{"compound": "N₃NbTi₂", "space_group": "C2/m, No. 12", "method": "DFT (LDA)", "formation energy [eV atom⁻¹]": -1.90}
{"compound": "AlGaInN₃", "space_group": "Cc, No. 9", "method": "SevenNet-0+D3(BJ) (machine-learned potential)", "formation energy [eV atom⁻¹]": -0.72}
{"compound": "Ba₄Hf₅O₁₅Pb", "space_group": "P4/mmm, No. 123", "method": "DFT-PBE", "remark": "doubtful", "formation energy [eV atom⁻¹]": -3.16}
{"compound": "tungsten carbide", "space_group": "R3m, No. 160", "method": "rev-vdW-DF2", "formation energy [eV atom⁻¹]": 0.00, "experiment": "WC (P-6m2): formation enthalpy -40.1 kJ/mol (at 298 K, by combustion calorimetry)"}
{"compound": "AlGaNSb", "space_group": "Pmm2, No. 25", "method": "DFT-PBE", "remark": "doubtful: it includes the strain energy of another functional's geometry", "formation energy [eV atom⁻¹]": -0.11}
{"compound": "ordered In₀.₅Ga₀.₂₅Al₀.₂₅N", "space_group": "P3m1, No. 156", "method": "WC", "remark": "doubtful: it includes the strain energy of another functional's geometry", "formation energy [eV atom⁻¹]": -0.43}
{"compound": "AlGa₅P₆", "space_group": "Cm, No. 8", "method": "DFT-PBEsol", "formation energy [eV atom⁻¹]": -0.44}
{"compound": "ReS₂Se₂W", "space_group": "P3m1, No. 156", "method": "DFT-PBE", "remark": "doubtful: it includes the strain energy of another functional's geometry", "formation energy [eV atom⁻¹]": -0.43}
{"compound": "ordered In₀.₆Ga₀.₂Al₀.₂Sb", "space_group": "Cm, No. 8", "method": "LAK", "remark": "doubtful: it includes the strain energy of another functional's geometry", "formation energy [eV atom⁻¹]": -0.29}
{"compound": "AlBN2", "space_group": "Pmmn", "method": "DFT-r2SCAN", "remark": "doubtful: it includes the strain energy of another functional's geometry", "formation energy [eV atom⁻¹]": -1.03}
{"compound": "Co₂Ni", "space_group": "P3̄m1, No. 164", "method": "PET-OMat-S (machine-learned potential)", "formation energy [eV atom⁻¹]": 0.01}
{"compound": "Al₂ClN", "space_group": "P3m1, No. 156", "method": "DFT (LDA)", "remark": "doubtful: it includes the strain energy of another functional's geometry", "formation energy [eV atom⁻¹]": -0.95}
{"compound": "Cl₆KNa₂Sb", "space_group": "P4/m, No. 83", "method": "DFT-PBE", "formation energy [eV atom⁻¹]": -1.37}
{"compound": "CGeSiSn", "space_group": "R3m, No. 160", "method": "vdW-DF-cx", "remark": "doubtful: it includes the strain energy of another functional's geometry", "formation energy [eV atom⁻¹]": 0.21}
{"compound": "FeMnNi₆", "space_group": "Fm3̄m, No. 225", "method": "DFT-PBEsol", "remark": "doubtful: it includes the strain energy of another functional's geometry", "formation energy [eV atom⁻¹]": -0.08}
{"compound": "LuO₃Sc", "space_group": "R3̄c, No. 167", "method": "DFT-PBE", "formation energy [eV atom⁻¹]": -3.40}